the RPA on formation and cohesion (on PBEsol's orbitals) predicts that cubic NbAg3S4 [#215] has a RPA-calculated E_form of -0.46 eV per atom.
DD-r²SCANH with spin-orbit coupling predicts that tetragonal YRb2BrF4 [#123] has a calculated energy band gap of 7.7 eV.
r²SCAN linear response gives orthorhombic VO [#59] a magnon velocity v_m calculated by the linear-response method of 93.0 km s⁻¹.
HSE06 gives tetragonal GaAuI4 [#82] a ΔE_f of -0.4 eV per atom.
r²SCAN predicts that monoclinic FeTlS2 [#9] has a cell volume per atom of 25 Å3/atom. In experiments on FeTlS2 (C2/m), the volume is 23.69 Å³/atom (diffraction).
r²SCAN+rVV10 predicts that CuUBr4 [C2/m] has a calculated energy band gap of 1.6 eV.
r²SCAN gives Ni3Pt2Sn4 [P3m1] a magnetic moment per atom of 0.0 μB/atom.
r²SCAN+rVV10 gives RbAlSi [C2/m] a magnetic moment per atom of 0.0 μB/atom.